DFT results

compound	space group	system	functional	remark	result	experiment
delafossite copper gallium oxide	-	pressure: 5 GPa	r2SCANh	-	theoretical energy gap 2.27 eV	CuGaO2 (R-3m) at ambient pressure: band gap 2.55 eV (powder, optical absorption)
monoclinic SrSbS2Cl	C2/m, #12	-	PBEsol	-	Θ_D (elastic) 197.1 K; hole effective mass (harmonic mean over directions) 3.167 m0	-
orthorhombic Ga2AlN3	Imm2, #44	(001) biaxial strain, ε = +2%	PBEsol	-	volume 11.3 Å³/atom	-
tetragonal Mg2CdZnS4	P-42m, #111	-	PBEsol	-	volume 22.2 Å³/atom	-
triclinic BaCu2GeS3Se	P1, #1	(100) biaxial strain, ε = +1%	PET-OMat-S (machine-learned potential)	doubtful: this method may have relaxed the cell to another structure than the given one; without LO-TO splitting	highest-frequency Γ mode without LO–TO splitting 354 cm⁻¹	-
monoclinic InSbS3	C2/m, #12	(100) biaxial strain, ε = +1%	r2SCAN+D3(BJ)	-	lowest zone-center optical phonon frequency (negative if imaginary) -36.89 cm⁻¹	-
trigonal Fe3PtNi2	P3m1, #156	-	r2SCAN	-	magnetic moment per atom 1.75 μ_B/atom	-
tetragonal BaPdGe3	I4mm, #107	uniaxial ε_[110] = -3%, ε_⊥ = 0	PBEsol	without LO-TO splitting	highest-frequency Γ mode without LO–TO splitting 218 cm⁻¹	-